First-principles data

HSE06 hybrid DFT gives Al2TaC2 (space group Immm) a V/N of 11.8 A^3/atom.
r2SCAN meta-GGA gives Cr3W6Mo2 (space group C2/m) a V/N of 14.8 A^3/atom.
GGA-PBEsol predicts that Li2PbNb2O7 (space group I4/mmm) has a V/N of 11.7 A^3/atom.
PET-MAD-S 1.6 (machine-learned potential) gives Mg3PdGa3Sn2 (space group P-62m) a V/N of 20.2 A^3/atom.
TM predicts that C15 NbCo2 (space group Fd-3m) has a V/N of 12.3 A^3/atom. In experiments on it, the volume is 12.95 Å³/atom (diffraction).
GGA-PBEsol predicts that TiWCo9Cu (space group R3m) (+1.5% uniaxial strain along [1-100]) has a V/N of 11.1 A^3/atom.
HSE06 hybrid DFT gives Sc2VAsO8 (space group Amm2) (+2.25% biaxial strain in the (001) plane) a V/N of 13.3 A^3/atom.
TPSS predicts that Fe2Al3Ga (space group C2) has a V/N of 12.6 A^3/atom.
PET-MAD-S 1.6 (machine-learned potential) predicts that Ga3Al2AsNP3 (space group C222_1) (+0.5% biaxial strain in the (001) plane) has a V/N of 18.5 A^3/atom.
MACE-MPA-0 (machine-learned potential) gives Ta2Mo4C3 (space group C2/m) a V/N of 12.9 A^3/atom.
r2SCAN meta-GGA predicts that Mg2SnO4 (space group C2/m) (-0.75% uniaxial strain along [100]) has a V/N of 11.4 A^3/atom.
HISS predicts that delta-TaN (space group Fm-3m) has a V/N of 10.4 A^3/atom. When TaN (P6/mmm) is measured, the volume is 11.31 Å³/atom (diffraction).